1. LaIn3 (space group Pm-3m): r2SCAN meta-GGA volume 27.1 Å^3/atom
2. B3 aluminium phosphide, under 4.5 GPa: DFT (PBEsol) unit cell dimension a 5.384 Å, ρ 2.467 g/cc, mean nearest-neighbour distance 2.331 Å, minimum first-shell distance around P 2.331 Å, d_max from P to its first coordination shell 2.331 Å, volume change -4.604 % [expt.: AlP (cubic, F-43m) at ambient pressure: a = 5.463 Å, density = 2.4 g/cm³ (300 K)]
3. Hg4TeS3 (space group P-43m): PET-OMAD-S (machine-learned potential) volume 27.5 Å^3/atom
4. alpha-Ti (space group P63/mmc), -0.8% biaxial strain in the (0001) plane: DFT (PBEsol) basal-plane ρλ 12.62 10⁻¹⁶ Ω m², ρ_0λ along c 9.629 10⁻¹⁶ Ω m², strain energy 1.452 meV atom⁻¹, half-trace of the in-plane stress tensor (compression negative) -1.667 GPa
5. NbRu3Al2 (space group P-3m1): PET-OMAD-S (machine-learned potential) (remark: without LO-TO splitting) maximum zone-center phonon frequency (no LO-TO splitting) 320 cm^-1
6. zinc blende boron phosphide (space group F-43m): GW (G₀W₀@PBE) calculated band gap 1.94 eV [expt.: band gap = 2.0 eV (adamantine, 300 K)]
7. hexagonal WC (space group P-6m2), +0.75% biaxial strain in the (10-10) plane: CHGNet 0.3.0 (machine-learned potential) volume 10.7 Å^3/atom [expt.: unstrained WC (P-6m2): volume = 10.38 Å³/atom (300 K, diffraction)]
8. ZrHfN2 (space group R3m): DFT (PBEsol) K_0 198 GPa
9. InCuPd2 (space group P3m1): PET-OMat-S (machine-learned potential) Hill-averaged shear modulus G_H 28.95 GPa, E_VRH 79.85 GPa, elastic constant C11 128.2 GPa, elastic constant C12 92.54 GPa, elastic constant C13 92.15 GPa, elastic constant C33 198.1 GPa
10. alpha-quartz silicon dioxide (space group P3_121), (0001) plane strained biaxially by -2.4%: DFT (PBEsol) strain energy 4.642 meV atom⁻¹, half-trace of the in-plane stress tensor (compression negative) -2.064 GPa
11. alpha-MgLiP: PET-OMat-S+D3(BJ) (machine-learned potential) lowest ω_opt(Γ) (< 0 if imaginary) 322.1 cm^-1, average κ_L at 300 K 12.02 W/(m K), average κ_L at 300 K (isotopically pure) 12.44 W/(m K)
12. ZnHgP (space group F-43m): r2SCAN meta-GGA average DOS within approximately ±0.2 eV of the Fermi level 0.538 states/eV per atom, average band velocity magnitude at E_F 7.125 10⁵ m/s
13. Au3Mo (space group Fm-3m): WC (remark: not the ground state) largest local spin magnetic moment μ_spin 0.530 μB
14. rock salt calcium sulphide (space group Fm-3m), +1% strain applied along the [001] axis: MACE-MPA-0+D3(BJ) (machine-learned potential) strain energy 0.906 meV atom⁻¹, axial stress under uniaxial loading (tensile positive) 1.261 GPa
15. zinc blende indium(III) phosphide (space group F-43m), -2% strain applied along the [111] axis: DFT (PBEsol) (remark: without LO-TO splitting) maximum zone-center phonon frequency (no LO-TO splitting) 302 cm^-1 [expt.: unstrained InP (zinc blende, F-43m): highest zone-centre phonon = 305 cm⁻¹ (single crystal, 300 K, Raman scattering)]
16. VTaC (space group P3m1): DFT (PBEsol) formation energy from the elements -0.55 eV atom⁻¹